Computed values

AgSn in Cmcm, orthorhombic / HSE / calculated band gap: 0.00 eV
ZnMoN2 in P63/mmc, hexagonal, (10-10) biaxial strain, ε∥ = +1.5%, ε⊥ = 0 / PET-MAD-S 1.6+D3(BJ) (machine-learned potential) / strain energy: 8.627 meV per atom / average of the two in-plane principal stresses (tension taken as positive): 9.353 GPa
arsenopyrite-type RuAsS / HSE / calculated lowest direct band-gap energy E_dir: 2.026 eV
beta-tungsten / PET-OMat-S (machine-learned potential) (remark: without LO-TO splitting) / maximum zone-center phonon frequency (no LO-TO splitting): 236 1/cm
KAlO2 in Pna21 / HSE / lowest zone-center optical phonon frequency (negative if imaginary): 66.49 1/cm
NaLiBeS2 in Ima2 / r²SCAN (remark: doubtful) / hole conductivity effective mass (directional harmonic mean): 1.129 m₀
rutile hafnium oxide in P42/mnm, tetragonal / LAK / calculated lowest direct band-gap energy E_dir: 4.609 eV [measured: HfO2 (monoclinic, P21/c): smallest direct gap 5.61 eV (powder, 300 K, diffuse reflectance)]
indium phosphate in F-43m, cubic / GGA-PBEsol / lowest zone-center optical phonon frequency (negative if imaginary): -123.5 1/cm / average high-frequency dielectric constant: 2.169 / directionally averaged long-wavelength refractive index: 1.473 / extraordinary minus ordinary refractive index: 0.000 [measured: InPO4 (orthorhombic, Cmcm): refractive index 1.608 (least principal value)]
FeRuRhGe in F-43m, cubic / GGA-PBEsol / K0: 238 GPa
MoCu in Pmma, orthorhombic, at the lattice parameters of MoPt / HSE / calculated band gap: 0.00 eV
In3Se in R-3m / r²SCAN / in-plane ρλ product: 15.93 10⁻¹⁶ Ω m² / ρ0λ along c: 14.56 10⁻¹⁶ Ω m²
CrMoPd8 in P4/m, on the lattice of CrMoNi8 / GGA-PBEsol (remark: without LO-TO splitting) / maximum zone-center phonon frequency (no LO-TO splitting): 402 1/cm
ordered Mg0.2Zn0.8Te in I-4m2, tetragonal / GGA-PBEsol / lowest zone-center optical phonon frequency (negative if imaginary): 35.64 1/cm / average high-frequency dielectric constant: 8.250 / directionally averaged long-wavelength refractive index: 2.872
TiPd3 in I4/mmm, tetragonal / AM05 / V/N: 14.5 Å3/atom [measured: TiPd3 (Pm-3m): volume 13.94 Å³/atom (diffraction)]
MgIn2HfO6 in R3, rhombohedral, ε_[11-20] = -3%, uniaxial / GGA-PBEsol / calculated band gap: 2.57 eV
FrCsAgGaCl6 in F-43m, cubic / GGA-PBEsol / enthalpy of formation: -1.40 eV/atom